Computed values

PET-OMAD-S (machine-learned potential) predicts that SnHgCu₂S₂Te₂ (space group C2) has an elastic Debye temperature of 203.3 K.
DFT-r2SCAN gives chalcopyrite GaCuS₂ (uniaxially strained by -3% along [110]) (remark: without LO-TO splitting) a highest zone-center phonon of 369 cm-1. Experiment gives unstrained GaCuS2 (chalcopyrite, I-42d) a highest zone-centre phonon of 372 cm⁻¹ (Raman spectroscopy).
AM05 predicts that AlAgSe₂O₈ (space group C2/m) has a computed band gap of 1.9 eV.
PBEsol+D3(BJ) gives MgCa₂O₃ (space group P3̄m1) a lowest optical phonon at the zone centre (negative if imaginary) of 175.4 cm⁻¹.
SCAN0 gives Ca₃SiO (space group Imma) (biaxially strained by -2% in the (001) plane) a computed band gap of 1.2 eV. Experimentally, unstrained Ca3SiO (Imma) has a band gap of 0.87 eV (powder, diffuse reflectance).
DFT (LDA) gives Si₉Ge₃N₁₆ (space group P1) (remark: doubtful) an electron effective mass of 0.73 m_e.
DFT-HSE06 gives AlBN₂ (space group Pm) (biaxially strained by +1.5% in the (100) plane) a computed band gap of 2.6 eV.
PET-OMat-S (machine-learned potential) gives Ba2Ga3Si3In2 (space group C2) a volume of 25 Å³/atom.
DFT-r2SCAN predicts that Sn₂Co₂ZrLa (space group P3̄m1) has a formation energy of -0.5 eV/atom.
DFT-PBEsol predicts that Ta₃MgB₈ (space group P6/mmm) has a volume of 9 Å³/atom.
DFT-HSE06 gives PbNi₂Pt (space group I4̄m2) a volume of 15 Å³/atom.
DFT-r2SCAN gives Cu2Ge3O8 (space group C2/m) (remark: not the ground state) a formation energy of -1.4 eV/atom.
PET-MAD-S 1.6 (machine-learned potential) gives Zn₄PbS₄Te (space group R3m) a lowest optical phonon at the zone centre (negative if imaginary) of 13.05 cm⁻¹.
rVV10 predicts that MoW₃S₅Se₃ (space group P3m1) has a volume of 20 Å³/atom.
PET-OMat-S (machine-learned potential) predicts that Mg2Zn2S3Se (space group P3m1) (+2% uniaxial strain along [11-20]) has an energy relative to the unstrained cell of 1.754 meV/atom and a uniaxial stress, positive in tension of 1.224 GPa.
DFT-r2SCAN predicts that ZnAg₂GeSeS₃ (space group Cm) has a density of 4.946 g/cm³, a mean distance to the nearest neighbour of 2.343 Å, a lattice constant a of 7.690 Å, a lattice constant b of 7.557 Å, a lattice constant c of 7.212 Å and a β of the conventional cell of 122.1 °.
DFT-r2SCAN gives gurimite (V₂Ba₃O₈) (-1.5% biaxial strain parallel to (0001), zero out-of-plane strain) a lowest optical phonon at the zone centre (negative if imaginary) of 48.15 cm⁻¹, a mean electronic relative permittivity of 3.746, a long-wavelength refractive index (mean over directions) of 1.935 and a birefringence (extraordinary less ordinary index) of 0.011.
DFT-PBEsol gives ZnIrTi₄ (space group P4/mmm) a density of states within about 0.2 eV of the Fermi level of 0.670 states/eV per atom, a shear modulus (Hill average) of 75.68 GPa, a Young's modulus (Hill average) of 194.8 GPa, an elastic constant C11 of 252.1 GPa, an elastic constant C12 of 103.9 GPa and an elastic constant C13 of 125.7 GPa.
DFT (LDA) gives Al₉NbTi₂ (space group P3̄m1) a formation energy of -0.4 eV/atom.
optB88-vdW gives CaB₂GeO₆ (space group R3̄) a volume of 10 Å³/atom.
WC gives Hf₂TiB₆ (space group P6/mmm) a volume of 9 Å³/atom.
DFT-PBEsol gives Ga₃NAs₂ (space group I4̄m2) (+1.5% biaxial strain parallel to (001), zero out-of-plane strain) an energy relative to the unstrained cell of 5.181 meV/atom and a mean in-plane stress, positive in tension of 2.956 GPa.
SevenNet-l3i5 (machine-learned potential) predicts that Nb₅Ti (space group Cmmm) (at a pressure of 10 GPa) has a volume of 17 Å³/atom.
HSE06+D3 predicts that SbSeBr (space group P2₁/m) has a mean distance from the Sb site to its 6 nearest neighbours of 2.911 Å.